| crystal | space group | case | expt. | method | result |
|---|---|---|---|---|---|
| MoAlB MAB phase | - | - | bulk modulus = 232.9 GPa (layered orthorhombic MoAlB, ceramic, 300 K, resonant ultrasound spectroscopy) | DFT-r2SCAN | bulk modulus 225 GPa |
| CsUBr6 (cesium hexabromouranate(V)) | R-3 | (11-20) surface | - | the study of adsorption in HSE06+D4 (starting from r²SCAN+rVV10's structures) | E_ads of CO (HSE06+D4) -0.18 eV |